First-principles data

ordered Hf0.75Ti0.25C (space group Cmmm, No. 65); MACE-MPA-0 (machine-learned potential); lowest ω_opt(Γ) (< 0 if imaginary): 127.6 cm⁻¹
WTiO5 (space group I4mm, No. 107); vdW-DF-cx (remark: doubtful); hole eff. mass (directional harmonic avg.): 1.446 m_e
Bi2O2BrI (space group P4mm, No. 99); PBE+D3(BJ) (remark: without LO-TO splitting); ω_max(Γ): 441 cm⁻¹
rutile titanium(IV) oxide, (001)-plane biaxial strain: -1.5%; GFN1-xTB (tight binding) (remark: without LO-TO splitting); ω_max(Γ): 701 cm⁻¹; vs experimental value: unstrained TiO2 (rutile, P42/mnm): highest zone-centre phonon 826 cm⁻¹ (B2g, highest Raman-active mode)
beta-NiMn, (110)-plane biaxial strain: -1.2%; PBE+rVV10L (remark: not the ground state); total magnetic moment per atom: 0.00 Bohr magnetons per atom
BiAuSe2 (space group P3m1, No. 156), pressure: 2 GPa; DFT-PBEsol; a-axis lattice constant: 4.240 Å; unit-cell parameter c: 6.913 Å; ρ: 8.699 g/cc; mean nearest-neighbour distance: 2.688 Å; shortest bond length from Bi to its first coordination sphere: 2.855 Å; distance from bismuth to the furthest atom in its first coordination sphere: 2.882 Å
Hg2SSe (space group P3m1); Stillinger-Weber (force field); C44: 19.19 GPa; Poisson's ratio from the Hill-averaged bulk and shear moduli: 0.340; vL (polycrystal): 3.314 km s⁻¹; speed of sound (shear waves, polycrystal): 1.631 km s⁻¹; ΘD (elastic): 182.8 K
TiC2O6 (space group C2, No. 5); DFT-HSE06; computed min. direct gap: 5.120 eV
Mo2NbTi (space group Imm2, No. 44), (001)-plane biaxial strain: -1.5%; SevenNet-0 (machine-learned potential); elastic strain energy: 4.250 meV atom⁻¹; direction-averaged in-plane stress σip (positive for tension): -2.752 GPa
ordered ZnS0.5Se0.5 (space group P3m1, No. 156), (0001)-plane biaxial strain: -4.5%; DFT-PBEsol; a-axis lattice constant: 3.710 Å; unit-cell parameter c: 26.23 Å; ρ: 5.137 g/cc; mean nearest-neighbour distance: 2.319 Å; shortest bond length from S to its first coordination sphere: 2.292 Å; distance from sulfur to the furthest atom in its first coordination sphere: 2.311 Å
ordered Sb2Se0.5Te2.5 (space group Cm, No. 8), pressure: 3 GPa; HSEsol (remark: doubtful: the gap is so narrow that the bands may be crossed or inverted); computed E_gap: 0.14 eV
stannite Cu2CdSnSe4 (space group I-42m); DFT-PBEsol; melting temperature Tm: 736.2 K; vs experimental value: melting point 1054 K
CdCs4AsP (space group R3m, No. 160); r2SCAN+D3(BJ); hole eff. mass (directional harmonic avg.): 1.292 m_e
SnSiO3 (space group Cm, No. 8); PBE+D3(BJ); atomic volume: 13.2 Å^3/atom
Cu3Sr2O4Cl2 (space group I4/mmm, No. 139); DFT (LDA); total magnetic moment per atom: 0.05 Bohr magnetons per atom
SnNiPd2 (space group Pmmn, No. 59); DFT-PBE; computed E_gap: 0.00 eV
zinc monosulfide (space group P3m1, No. 156); PBE+D3(BJ); atomic volume: 19.8 Å^3/atom; vs experimental value: ZnS (P63mc): volume 19.81 Å³/atom (diffraction)
rock-salt carborundum (space group Fm-3m, No. 225); DFT (LDA); bulk elastic modulus: 271 GPa; vs experimental value: SiC (phase not stated): bulk modulus 214 GPa (ceramic, armour-grade tile, density 3.152 g/cm3, ultrasonic)
TiWS4 (space group Imma, No. 74), pressure: 10 GPa; DFT-PBEsol; atomic volume: 15.7 Å^3/atom
ZrHfS2Se2 (space group P-3m1, No. 164), +1% [1-100] uniaxial strain; HSE06@PBE; computed min. direct gap: 1.673 eV
Sc2S2Se (space group I-4m2); GW (G₀W₀@PBE); computed min. direct gap: 1.651 eV
MnTiSr2O6 (space group P4/mmm, No. 123), [100] axis strained by +2%, remaining dimensions unchanged; DFT (LDA) (remark: not the ground state); total magnetic moment per atom: 0.30 Bohr magnetons per atom
beryllium (space group P63/mmc, No. 194), pressure: 16 GPa; r2SCAN+rVV10; computed E_gap: 0.00 eV; vs experimental value: Be (P63/mmc) at ambient pressure: band gap 0 eV (a metal, no gap)
PdAu5 (space group R32, No. 155); DFT (LDA); computed E_gap: 0.00 eV
nickelous oxide (space group F-43m, No. 216); DFT-PBE (remark: doubtful); bulk elastic modulus: 150 GPa; vs experimental value: NiO (Fm-3m): bulk modulus 205 GPa
ordered Sn0.2Si0.8C (space group R3m, No. 160); LAK; formation energy per atom: 0.05 eV atom⁻¹
AlTiSb2 (space group P-4m2, No. 115); SevenNet-l3i5 (machine-learned potential) (remark: without LO-TO splitting); ω_max(Γ): 250 cm⁻¹
nickel monoselenide (space group P42/mmc, No. 131); DFT-PBEsol; C13: 104.3 GPa; C33: 176.2 GPa; C44: 4.40 GPa; Poisson's ratio from the Hill-averaged bulk and shear moduli: 0.436
Zn3Na2Te4 (space group P-43m, No. 215); DFT (LDA); lowest ω_opt(Γ) (< 0 if imaginary): 54.56 cm⁻¹
In2AlAs2Sb (space group P3m1); DFT-PBEsol; atomic volume: 28.5 Å^3/atom
SnGaFe6 (space group P-6m2, No. 187), without spin polarization; DFT-PBEsol; a-axis lattice constant: 5.162 Å; unit-cell parameter c: 4.063 Å; ρ: 9.272 g/cc
AlCu (space group R-3m); DFT-PBEsol; atomic volume: 13.4 Å^3/atom; vs experimental value: AlCu (C2/m): volume 14.03 Å³/atom (diffraction)